Calculated properties

With rigid-ion Morse (force field), we obtain for titanium orthosilicate (P2_1) a V/N of 20.0 Å^3/atom. In the lab, HgSe (F-43m) shows a volume of 28.07 Å³/atom (diffraction). Calculations on zinc-blende HgSe (F-43m) with PET-MAD-S 1.6 (machine-learned potential) yield a V/N of 29.8 Å^3/atom. With DFT (PBEsol), we obtain for a neutral B(Ni) center in dinickel boride (I4/mcm) (simulation box of 24 atoms) an average outward breathing displacement of the defect's nearest neighbours of -0.028 angstrom and a largest atomic shift in the host crystal of 0.267 angstrom. Calculations on ScVSi2(100) (Pmn2_1) (thickness t = 7.2 Å) with DFT (PBE) yield a work function of 3.90 eV. Calculations on sodium metathioborate(110) (P2_1/c) (thickness t = 8.5 Å) with RPBE yield an electron affinity of 2.91 eV. With DFT (PBE), we obtain for platinum dibismuthide(100) (I4/mmm) (thickness t = 8.5 Å) a density of states within about 0.2 eV of the Fermi energy of 0.466 states/eV per atom. With PET-OMAD-S+D3(BJ) (machine-learned potential), we obtain for Hf2ZrS4Te2 (C2/m) a V/N of 23.1 Å^3/atom. Calculations on a neutral Ga vacancy in Th2Ga (I4/mcm) (24-atom cell) with DFT (r2SCAN) yield an average outward breathing displacement of the defect's nearest neighbours of 0.024 angstrom and a largest atomic shift in the host crystal of 0.096 angstrom.